DFT results

HSE predicts that Al3PAs2 [I-4m2] has a computed smallest direct gap of 2.538 eV and an orientationally averaged effective hole mass (harmonic average) of 0.284 mₑ.
LDA (VWN) gives potassium silver fluoride (KAgF2) [P6_3/mmc] a computed smallest direct gap of 1.821 eV.
In the lab, MgGeN2 (Pna21) shows a band gap of 4.28 eV (film, optical transmittance). M06-SX gives MgGeN2 [I-42d] ((110) in-plane biaxial strain of -3.6%, no out-of-plane cell relaxation) a computed smallest direct gap of 4.813 eV.
HSE predicts that CaOF [C2/m] has a computed smallest direct gap of 6.120 eV.
CAM-B3LYP gives B2PSb [R3m] (+1.5% axial strain along [0001] at fixed cross-section) a computed smallest direct gap of 5.012 eV.
r²SCAN predicts that GeS2 [P3121] (-0.75% biaxial strain in the (0001) plane) has a computed smallest direct gap of 2.362 eV.
DFT-LDA gives β-Mg2P2O7 [C2/m] a computed smallest direct gap of 5.603 eV.
In the lab, unstrained BaTiO3 (P4mm) shows a smallest direct gap of 3.05 eV (298 K, optical absorption). GLLB-SC predicts that rhombohedral BaTiO3 ((10-10) in-plane biaxial strain of +3%, no out-of-plane cell relaxation) has a computed smallest direct gap of 5.077 eV.
HSE gives SnPb6S3Te4 [Cm] a computed smallest direct gap of 0.786 eV.
MGGAC predicts that rhombohedral Al4C3 [R-3m] (-1% uniaxial strain along [1-100]) has a computed smallest direct gap of 2.706 eV.
N12-SX gives intermetallic KBaBi [F-43m] a computed smallest direct gap of 1.738 eV.
r²SCANh predicts that gallium bismuth arsenide (Ga2BiAs) [P-4m2] (remark: doubtful: the k-mesh, or the interpolation on it, may be too coarse) has a computed smallest direct gap of 0.195 eV.
PBEsol+D3(BJ) gives YOBr [R-3m] (at the lattice parameters of YOCl) a computed smallest direct gap of 4.179 eV.
HSE03 gives Ga3AlBSb5 [Imm2] a computed smallest direct gap of 0.371 eV.
In experiments on GaAl2N3 (alloy, P63mc), the band gap is 4.87 eV (film, optical transmittance and reflectance). M11-L predicts that gallium aluminum nitride (GaAl2N3) [P6_3mc] has a computed smallest direct gap of 3.746 eV.
HSE gives GaAlBP3 [C222_1] (at the lattice parameters of GaAlBAs3) a computed smallest direct gap of 2.195 eV.